Computed values

ordered Cr$_2$S$_{1.5}$Se$_{1.5}$ [R3, rhombohedral], uniaxial [0001] strain of +0.8%
functional: LAK
largest local spin magnetic moment μ$_{spin}$: 2.982 μB

Nb$_6$CoZn$_6$ [R-3m, rhombohedral]
functional: DFT-PBE
largest local spin magnetic moment μ$_{spin}$: 1.190 μB

Bi2RuAlO6 [Fm-3m]
functional: DFT-r2SCAN
remark: doubtful
largest local spin magnetic moment μ$_{spin}$: 0.865 μB

VNbO$_4$ [P-42$_1$m, tetragonal], moments aligned ferromagnetically
functional: DFT-r2SCAN
largest local spin magnetic moment μ$_{spin}$: 1.752 μB

rhombohedral dichromium triselenide [R-3, rhombohedral], -1.2% equibiaxial strain in (0001)
functional: DFT-r2SCAN
largest local spin magnetic moment μ$_{spin}$: 3.246 μB
observed: unstrained Cr2Se3 (R-3): ordered moment = 2.6 μB (for Cr, 6.5 K, quoted from the magnetic structure study of Adachi et al.)

LiLaVO$_4$ [P4/nmm, tetragonal], AFM, alternating (100) planes
functional: PBEsol+U
largest local spin magnetic moment μ$_{spin}$: 0.712 μB
energy relative to the solution obtained from ferromagnetic initial spins: 0.54 meV per V atom

FeBi$_2$SnO$_6$ [Cm, monoclinic]
functional: DFT-HSE06
remark: not the ground state
largest local spin magnetic moment μ$_{spin}$: 3.348 μB

Li$_4$CoF$_7$ [F-43m, cubic]
functional: DFT-PBEsol
largest local spin magnetic moment μ$_{spin}$: 3.125 μB

Cs$_5$RbMn$_2$O$_5$ [Cm, monoclinic]
functional: PBE+U
largest local spin magnetic moment μ$_{spin}$: 4.430 μB

BaSrLaRuO$_6$ [R3, rhombohedral], -4.5% equibiaxial strain in (0001)
functional: DFT-PBE
largest local spin magnetic moment μ$_{spin}$: 1.528 μB
strain energy per atom: 17.27 meV atom⁻¹
half-trace of the in-plane stress tensor (compression negative): -3.967 GPa

vanadium monotelluride [Cmcm, orthorhombic]
functional: DFT-PBEsol
largest local spin magnetic moment μ$_{spin}$: 1.944 μB

Sr$_3$V$_2$O$_6$ [C2/m, monoclinic]
functional: DFT-r2SCAN
largest local spin magnetic moment μ$_{spin}$: 1.770 μB

AgCrS2 [R3m], -1.5% biaxial strain in the (0001) plane
functional: DFT-PBEsol
largest local spin magnetic moment μ$_{spin}$: 2.806 μB
strain energy per atom: 3.234 meV atom⁻¹
half-trace of the in-plane stress tensor (compression negative): -1.908 GPa
observed: unstrained AgCrS2 (R3m): ordered moment = 2.66 μB (for Cr, 1.5 K, neutron powder diffraction)

CoNiZnF$_6$ [P4$_2$nm, tetragonal]
functional: PBE+U
largest local spin magnetic moment μ$_{spin}$: 2.790 μB

Tl$_4$MnO$_4$ [P-1, triclinic]
functional: DFT-r2SCAN
largest local spin magnetic moment μ$_{spin}$: 4.320 μB

ABW-type CsFeSiO$_4$
functional: DFT-r2SCAN
largest local spin magnetic moment μ$_{spin}$: 4.060 μB